Q: What does DFT-LDA give for MgZnSn2O6 (R3)?
A: The electron band mass is 0.23 m_e.

Measurements on unstrained SiC (4H, P63mc) find a band gap of 3.26 eV (300 K).
Task: estimate the HSE06 hybrid DFT result for 4H-SiC (shear strain of +1.5% between the [1-100] and [11-20] directions).
Answer: theoretical energy band gap 3.05 eV

Task: estimate the DFT (PBEsol) result for SnCdO2 (P21/m).
Answer: V/N 16.9 Å³/atom

Measurements on unstrained Sr2CuO2Cl2 (I4/mmm) find a volume of 17.63 Å³/atom (diffraction).
Task: estimate the r2SCAN meta-GGA result for Sr2CuO2Cl2 (I4/mmm) (under uniaxial strain of +1% in the [110] direction).
Answer: V/N 17.8 Å³/atom

Task: estimate the HSE06 hybrid DFT result for In4NAsBi2 (P3m1).
Answer: theoretical energy band gap 0.00 eV

Q: What does DFT (PBEsol) give for Pb2CGe (R3m) (under uniaxial strain of +1.5% in the [0001] direction)?
A: The near-Fermi-level density of states (DOS, window half-width ≈ 0.2 eV) is 0.279 states/eV per atom, the average electron speed at the Fermi level is 5.683 10⁵ m/s, the ΔE vs. the undeformed cell is 1.270 meV/atom and the uniaxial tensile stress (negative in compression) is 1.011 GPa.

Q: What does DFT (PBEsol) give for Mn3ZnC2 (P63/mmc) (opposite spins on successive (11-20) layers)?
A: The V/N is 9.8 Å³/atom.

Q: What does r2SCAN meta-GGA give for Fe3Se (Cmcm)?
A: The net magnetization is 2.19 μB/atom.

Task: estimate the r²SCAN-L result for Al4Ni3Ag (P-4m2) (remark: doubtful: it includes the strain energy of another functional's geometry).
Answer: formation energy -0.30 eV per atom

Q: What does GFN1-xTB (tight binding) give for ordered W0.5Mo0.5S2 (P-6m2) (ordered P-6m2 structure with 0% unlike-atom pairs) (remark: doubtful: it relaxed to a cell whose proportions differ from the given one's by over 8%)?
A: The V/N is 17.3 Å³/atom.

Task: estimate the MACE-MPA-0 (machine-learned potential) result for MgCo2Sn (P4/mmm) (remark: without LO-TO splitting).
Answer: ω_max(Γ) 289 1/cm

Task: estimate the MS0 result for ordered Mg0.2Hg0.4Zn0.4Se (R3m) (remark: doubtful: the gap is so narrow that the bands may be inverted).
Answer: electron band mass 0.05 m_e

Task: estimate the r2SCAN meta-GGA result for NbPd4Au3 (I4/mmm) (remark: doubtful).
Answer: near-Fermi-level density of states (DOS, window half-width ≈ 0.4 eV) 0.515 states/eV per atom

Task: estimate the SevenNet-l3i5 (machine-learned potential) result for LiIn7 (Fm-3m).
Answer: compression modulus 32 GPa

Task: estimate the r2SCAN meta-GGA result for NbO2 (I41/amd) ((001)-plane biaxial strain: -3%).
Answer: strain along the (001) plane normal 1.033 %

When TiAg (P4/mmm) is measured, the volume is 17.17 Å³/atom (diffraction).
Q: What does r²SCAN-L give for TiAg (P4/mmm)?
A: The V/N is 17.0 Å³/atom.

Task: estimate the MACE-MPA-0 (machine-learned potential) result for Mg5Ir6Al (Immm).
Answer: V/N 15.0 Å³/atom

Q: What does r2SCAN meta-GGA give for LiLa2NbO6 (P21/c) (-0.5% uniaxial strain along [001])?
A: The V/N is 12.8 Å³/atom.

Q: What does HSE06 hybrid DFT give for TiSiSe (P4/nmm)?
A: The theoretical energy band gap is 0.00 eV.

Task: estimate the r2SCAN meta-GGA result for BaTa2S6 (C2/m) (+2% equibiaxial strain in (100), other strain components zero).
Answer: theoretical energy band gap 1.52 eV

Q: What does r2SCAN meta-GGA give for KScSSe (R3m)?
A: The V/N is 24.6 Å³/atom.

Q: What does rVV10 give for ordered ZrS0.25Se1.5Te0.25 (P3m1)?
A: The elastic stiffness constant C33 is 44.39 GPa, the elastic stiffness constant C44 is 11.05 GPa and the Poisson's ratio (Hill) is 0.244.

Task: estimate the r2SCAN meta-GGA result for Cu2ZnO4 (I41/a) ((001)-plane biaxial strain: +1.2%).
Answer: V/N 9.8 Å³/atom

Task: estimate the AM05 result for Mn16SiGe (C2/m).
Answer: near-Fermi-level density of states (DOS, window half-width ≈ 0.4 eV) 1.249 states/eV per atom